Al2CuSeTe3 (space group P1, No. 1) / r²SCAN (remark: without LO-TO splitting) / highest optical phonon frequency at Γ: 346 cm⁻¹
L10 PtCo, ε_[110] = -2.4%, uniaxial / MEAM (force field) (remark: without LO-TO splitting) / highest optical phonon frequency at Γ: 222 cm⁻¹
SrCaAuSb (space group F-43m) / PET-OMAD-S (machine-learned potential) (remark: without LO-TO splitting) / highest optical phonon frequency at Γ: 154 cm⁻¹
Sr2MnSO6 (space group Fm-3m) / r²SCAN (remark: not the ground state; without LO-TO splitting) / highest optical phonon frequency at Γ: 723 cm⁻¹
B3P2Sb (space group Imm2, No. 44) / GGA-PBEsol (remark: without LO-TO splitting) / highest optical phonon frequency at Γ: 791 cm⁻¹
L12 Ni3Ge (space group Pm-3m), +0.8% uniaxial strain along [111] / LDA (remark: without LO-TO splitting) / highest optical phonon frequency at Γ: 306 cm⁻¹
BaMg2Cu2 (space group I4/mmm), -1.5% uniaxial strain along [001] / GGA-PBEsol (remark: without LO-TO splitting) / highest optical phonon frequency at Γ: 246 cm⁻¹
Ag2HgSnTe4 (space group I-42m) / GGA-PBEsol (remark: without LO-TO splitting) / highest optical phonon frequency at Γ: 178 cm⁻¹
Au2BaSb2 (space group P2_1/m, No. 11) / r²SCAN (remark: without LO-TO splitting) / highest optical phonon frequency at Γ: 154 cm⁻¹
delafossite InCuO2, ε_[11-20] = -0.75%, uniaxial / r²SCAN (remark: without LO-TO splitting) / highest optical phonon frequency at Γ: 672 cm⁻¹ [lab value: unstrained InCuO2 (3-layer polytype, R-3m): highest zone-centre phonon = 678 cm⁻¹ (powder, Raman)]
Al8NiSc2 (space group P4/mmm, No. 123) / HSE (remark: without LO-TO splitting) / highest optical phonon frequency at Γ: 391 cm⁻¹
AlInTe3 (space group P2_1/m, No. 11), at the lattice parameters of BiAlTe3 / r²SCAN (remark: without LO-TO splitting) / highest optical phonon frequency at Γ: 377 cm⁻¹
CdCu2SiSe4 (space group Pmn2_1, No. 31), +6.75% [100]/[001] shear strain / HSE (remark: without LO-TO splitting) / highest optical phonon frequency at Γ: 430 cm⁻¹
Ta4CN3 (space group P2/m, No. 10) / MACE-MPA-0 (machine-learned potential) (remark: without LO-TO splitting) / highest optical phonon frequency at Γ: 677 cm⁻¹
Pb2CdSe3 (space group P-3m1, No. 164) / GGA-PBEsol (remark: without LO-TO splitting) / highest optical phonon frequency at Γ: 153 cm⁻¹
Al3ZnY3Si2 (space group P-62m, No. 189) / HSE (remark: without LO-TO splitting) / highest optical phonon frequency at Γ: 296 cm⁻¹
SnSi3 (space group R-3m), -1.5% biaxial strain in the (0001) plane / CHGNet 0.3.0 (machine-learned potential) (remark: without LO-TO splitting) / highest optical phonon frequency at Γ: 357 cm⁻¹
XeF2 (space group I4/mmm, No. 139) / PET-OMAD-S+D3(BJ) (machine-learned potential) (remark: without LO-TO splitting) / highest optical phonon frequency at Γ: 486 cm⁻¹
Al3Ru2Cd (space group P4/mmm, No. 123) / PET-OMAD-S (machine-learned potential) (remark: without LO-TO splitting) / highest optical phonon frequency at Γ: 413 cm⁻¹
SnZrO4 (space group Cmmm, No. 65), under an applied pressure of 8 GPa / rigid-ion Morse (force field) (remark: without LO-TO splitting) / highest optical phonon frequency at Γ: 944 cm⁻¹
Au6PdAl (space group I4/mmm, No. 139) / EAM (force field) (remark: without LO-TO splitting) / highest optical phonon frequency at Γ: 231 cm⁻¹
Al2In3N4Sb (space group Imm2, No. 44) / GGA-PBEsol (remark: without LO-TO splitting) / highest optical phonon frequency at Γ: 663 cm⁻¹
PbBrI (space group R-3m, No. 166) / LDA (remark: without LO-TO splitting) / highest optical phonon frequency at Γ: 137 cm⁻¹
Ag2AuNi (space group R3m, No. 160) / HSE (remark: without LO-TO splitting) / highest optical phonon frequency at Γ: 203 cm⁻¹